DD-r2SCANH run on ordered SnSe0.5S1.5 [No. 166], +1.2% biaxial strain parallel to (0001) finished: computed smallest direct gap = 1.851 eV
DD-r2SCANH run on KPbIrH6 [No. 156] finished: computed smallest direct gap = 3.780 eV
B3LYP+SOC run on ordered Mg0.5Hg0.5Te [No. 115], -1% biaxial strain parallel to (001) finished: computed smallest direct gap = 1.239 eV, strain energy Es = 0.932 meV atom⁻¹, ⟨σ∥⟩ (tension positive) = -0.419 GPa
GW (G0W0@r2SCAN) run on MgCd5S2Te4 [No. 156], under 1.5 GPa finished: computed smallest direct gap = 1.221 eV
HSE06+D3(BJ) run on 4H-gallium monoselenide, uniaxial [11-20] strain of -1% finished: computed smallest direct gap = 1.970 eV; vs experiment: GaSe (P63mc): band gap = 2.3 eV (film, 3 layers, 77 K, scanning tunnelling spectroscopy)
PBE0 run on cubic trilithium antimonide, +2% biaxial strain parallel to (001) finished: computed smallest direct gap = 3.482 eV; vs experiment: Li3Sb (Fm-3m): smallest direct gap = 3.1 eV (film, optical)
DD-PBE0 run on Li4CuNI2 [No. 71] finished: computed smallest direct gap = 2.984 eV
HSE06 run on BiAlF6 [No. 148], under 8 GPa finished: computed smallest direct gap = 6.987 eV
GW (G0W0@HSE06) run on zinc monoxide (ZnO) [No. 176] finished: computed smallest direct gap = 3.410 eV; vs experiment: ZnO (P63mc): band gap = 3.37 eV (300 K)
HSE06 run on Sn2CdS2Se [No. 156], at the lattice parameters of Pb2CdS2Se finished: computed smallest direct gap = 0.793 eV
DD-r2SCANH run on GaAl3N4 [P3m1], +2.4% uniaxial strain along [0001] finished: computed smallest direct gap = 5.177 eV; vs experiment: Al0.75Ga0.25N (alloy, wurtzite, P63mc): band gap = 5.25 eV (film, 300 K, deep-UV photoluminescence)
PBEsol0 run on In2Ga2SbAs3 [No. 160] finished: computed smallest direct gap = 0.578 eV
HSE12s run on Cs2LiGaCl6 [No. 225], under 1 GPa finished: computed smallest direct gap = 4.276 eV
DD-r2SCANH run on Na4RaP2 [No. 166] finished: computed smallest direct gap = 1.823 eV
HSE06 run on thallium hafnium bromide (Tl2HfBr6) [No. 12] finished: computed smallest direct gap = 4.104 eV
r2SCAN run on InGaAl2N4 [No. 166], -1% biaxial strain parallel to (0001) finished: computed smallest direct gap = 3.290 eV
GW (G0W0@HSE06) run on YHBr2 [No. 194] finished: computed smallest direct gap = 5.740 eV
evGW0@r2SCAN run on NaIrS2 [No. 160] finished: computed smallest direct gap = 1.880 eV
LDA run on CdHgZn2S4 [No. 160], -4.5% strain along the [11-20] axis, no transverse cell relaxation finished: computed smallest direct gap = 0.449 eV
r2SCAN0 run on ordered Cd0.5Zn0.5S [No. 160], -2.4% strain along the [0001] axis, no transverse cell relaxation finished: computed smallest direct gap = 3.521 eV
HSE06 run on rubidium tantalate (RbTaO3) [No. 148] finished: computed smallest direct gap = 6.067 eV
r2SCAN50 run on ScGa5N6 [No. 115] finished: computed smallest direct gap = 5.969 eV
DD-r2SCANH run on LiNbO3-type zinc tin trioxide, uniaxial [0001] strain of +1.5% finished: computed smallest direct gap = 4.039 eV; vs experiment: unstrained ZnSnO3 (R3c): band gap = 3.4 eV
AM05+SOC run on Cs2ThSnS4 [No. 10] finished: computed smallest direct gap = 1.700 eV